Computed values

Crystal, Space group, Case, Method, Remark, Result, measured
Al₄NiCoRu₂, "Cmmm, orthorhombic", -, LDA (VWN), -, "near-Fermi-level density of states (DOS, window half-width ≈ 0.4 eV) 0.511 states/eV per atom", -
GeC, P-6m2, -, HSE06@PBE, -, calculated VBM–CBM gap 1.30 eV, -
ZrSSe, P-3m1, "sheet, 3 layers", revPBE, doubtful, ionization potential (IP) 5.89 eV, -
TlSe, "P6₃/mmc, hexagonal", -, MACE-MPA-0 (machine-learned potential), -, mean atomic volume 35.1 Å³ per atom, TlSe (I4/mcm): volume = 28.02 Å³/atom (diffraction)
FeMgF₄, "Cmmm, orthorhombic", "(100) slab, 10.0 Å thin film", WC, doubtful: it includes the strain energy of another functional's geometry, surface energy γ 0.78 J/m^2, -
MoPO₅, "P4/n, tetragonal", "neutral vacant O site (1-fold site), 28 atoms/cell", r²SCAN, -, average outward displacement of the defect's nearest neighbors 0.514 Å; max. displacement of host atoms 0.514 Å, -
cubic Sn₂K₂O₃, -, "In at the Sn position, substitution level 1/8", LDA, doubtful: it includes the strain energy of another functional's geometry, substitution energy 0.85 eV, -
BiY₂O₂, "I4/mmm, tetragonal", "(100) slab, 9.7 Å thin film", LDA, -, surface energy γ 1.22 J/m^2, -
Pd2BC2, I4/mmm, "(110) surface, 6.1 Å film", PBE, -, surface energy γ 0.85 J/m^2, -
Sr₂Ge, "Pnma, orthorhombic", "(010) slab, 7.7 Å thin film", revPBE+D3, doubtful: it includes the strain energy of another functional's geometry, surface energy γ 0.88 J/m^2, -
tetragonal YOCl, -, "(100) slab, 5.9 Å thin film", PBE, -, average nearest-neighbor distance 2.347 Å; geometric slab thickness excluding atomic radii 5.810 Å; smallest interatomic separation 2.175 Å, -
Hf₃SnO₈, "Immm, orthorhombic", -, PBE, -, mean atomic volume 12.8 Å³ per atom, -
Fe₂SrP₄O₁₄, "P1̄, triclinic", "neutral vacant Fe site (site 2 of 2), 42 atoms/cell", r²SCAN, not the ground state, calculated gap between the highest occupied and lowest unoccupied levels 0.000 eV, -
GeSi₃C₃Sn, "P3m1, trigonal", "neutral vacant C site (site 1 of 3), 32-atom host supercell, chemical potentials taken from the elemental phases", PBE, doubtful: it includes the strain energy of another functional's geometry, formation energy E_f 2.47 eV, -
Na6SnWO8, P2, "neutral Na vacancy (site 2 of 6), 32-atom cell", PBEsol, -, average outward displacement of the defect's nearest neighbors 0.107 Å; max. displacement of host atoms 0.155 Å, -
SnSi₅, "P3m1, trigonal", "Bi at the Sn position, substitution level 1/4", LDA, doubtful: it includes the strain energy of another functional's geometry, substitution energy 0.94 eV, -